Compound & Symmetry & measured & Method & Result \\
\hline
Pt$_2$NbMg & I4/mmm, #139 & - & r²SCAN & maximum atomic magnetic moment μ$_{max}$ 0.55 μB; saturation magnetization 0.18 T; absolute spin polarisation at the Fermi level 62 %; energy change from FM to the most stable non-FM ordering 25 meV per magnetic atom \\
Mo$_2$Zr$_2$C$_3$ & C2/m, #12 & - & r2SCAN, Reuss's bound at 300 K & B$_R$ (300 K, r2SCAN) 205.3 GPa \\
CaCu3V4O12 & R-3 & CaCu3V4O12 (Im-3): volume 9.66 Å³/atom (diffraction) & r2SCAN+U & V/N 9.7 Å^3/atom \\
CoW$_2$B$_2$ & Immm, #71 & - & r²SCAN & computed band gap E$_g$ 0.00 eV \\